Computed values

| Formula | Space group | Theory | Remark | Maximum zone-center phonon frequency (no LO-TO splitting) [cm⁻¹] | experiment |
|---|---|---|---|---|---|
| barium acetylide | C2/m | r2SCAN meta-GGA | without LO-TO splitting | 1899 | BaC2 (I4/mmm): highest zone-centre phonon = 1831 cm⁻¹ (powder, Raman) |